Calculated properties

compound & symmetry & system & functional & computed electronic band gap [eV] & measured \\
\hline
Cd$_{2}$HgS$_{2}$Se & #156 & +1.6% biaxial strain in (0001), no Poisson relaxation & HSE06@PBE & 0.9 & - \\
ordered AlTe$_{0.5}$Se$_{0.25}$S$_{0.25}$ & #156 & ε$_{biax}$ = +1.5% in the (0001) plane & GW (G₀W₀@PBEsol) & 1.4 & - \\
PdPtGeSi & Pmn21 & on the lattice of PdNiGeSi & PBE & 0.0 & - \\
Ni4GeSi & P-6m2 & at 2.5 GPa & PBE & 0.0 & - \\
Ge$_{2}$Si & #119 & ε$_{biax}$ = -1% in the (110) plane & PBEsol & 0.3 & - \\
cubic perovskite magnesium titanate & - & - & WC & 1.7 & MgTiO3 (R-3): band gap = 3.7 eV (298 K) \\
ordered Sn$_{0.25}$Si$_{0.75}$ & #115 & ε$_{biax}$ = +3% in the (001) plane & PBE0 & 1.5 & - \\
Pb3Sn & C2/m & - & WC & 0.0 & - \\
CaBrCl & P2/m & -1.2% biaxial strain in the (001) plane & HSE06 & 6.2 & - \\
VMo$_{2}$CrN$_{4}$ & #187 & - & WC & 0.0 & - \\
ordered GaTe$_{0.6}$S$_{0.4}$ & #139 & pressure: 2 GPa & LDA & 0.0 & - \\
α-gallium oxide & - & pressure: 15 GPa & HSE06@PBE & 5.1 & Ga2O3 (α, corundum, R-3c) at ambient pressure: band gap = 5.1 eV \\
Ta$_{3}$VO$_{10}$ & #6 & ε$_{biax}$ = -3% in the (001) plane & PBEsol & 1.6 & - \\
Sn$_{2}$GeGa$_{5}$ & #156 & - & optB88-vdW & 0.0 & - \\
ordered Cd$_{0.5}$Zn$_{0.5}$S$_{0.5}$Se$_{0.5}$ & #156 & - & mBJ & 2.0 & Cd0.5Zn0.5S0.5Se0.5 (wurtzite, P63mc): band gap = 2.43 eV (film, 300 K, optical transmission) \\
LaAgO3 & R-3c & started as R-3c & LAK & 0.0 & - \\
ordered W$_{0.5}$Mo$_{0.5}$O$_{2}$ & #187 & ε_[1-100] = +1%, uniaxial & GW (G₀W₀@PBEsol) & 1.2 & - \\
CsSb$_{4}$F$_{13}$ & #82 & - & PBEsol & 4.6 & - \\
ordered In$_{0.5}$Al$_{0.5}$N & #31 & pressure: 4.5 GPa & HSE03 & 2.0 & In0.5Al0.5N (alloy, wurtzite, P63mc): optical gap = 2.56 eV (film, sputtered on sapphire, degenerate n-type 10^20-10^21 cm-3, Burstein-Moss shifted) \\
Na2TaOsO6 & R-3 & - & PBE & 0.0 & - \\
ordered In$_{0.5}$Ga$_{0.5}$Se & #160 & ε$_{biax}$ = -1% in the (0001) plane & HSE06@PBE & 1.1 & - \\
AgLi3H8N4 & I-4 & -3% biaxial strain in the (001) plane & AM05 & 1.8 & - \\
cubic perovskite cesium lead fluoride & - & +1.5% biaxial strain in (001), no Poisson relaxation & HSE06@PBE & 3.8 & - \\
Sr3Hf2SnO9 & P4/mmm & - & HSE06 & 4.6 & - \\
Ge$_{2}$Au$_{2}$Te$_{5}$ & #164 & in the unit cell of Ge$_{2}$Sc$_{2}$Te$_{5}$ & HSEsol & 0.0 & - \\
TaGeSi & #26 & - & PBEsol & 0.0 & TaGeSi (phase not stated): band gap = 0 eV (metallic, no gap) \\
fluorite-type tin dioxide & - & - & r²SCAN+rVV10 & 0.9 & SnO2 (P42/mnm): band gap = 3.6 eV (300 K, optical) \\
ordered WS$_{0.25}$Se$_{1.75}$ & #156 & ε_[11-20] = -2%, uniaxial & PBE+D3(BJ) & 0.7 & - \\
Cs2TeSe2 & Cmc21 & - & LDA & 0.7 & - \\
Cs$_{2}$PbSnICl$_{5}$ & #47 & - & rSCAN & 1.4 & - \\
NiSc$_{2}$SnO$_{6}$ & #187 & - & optB88-vdW & 0.0 & - \\
Mg$_{3}$Ni$_{3}$As$_{4}$ & #215 & - & MS2 & 0.0 & - \\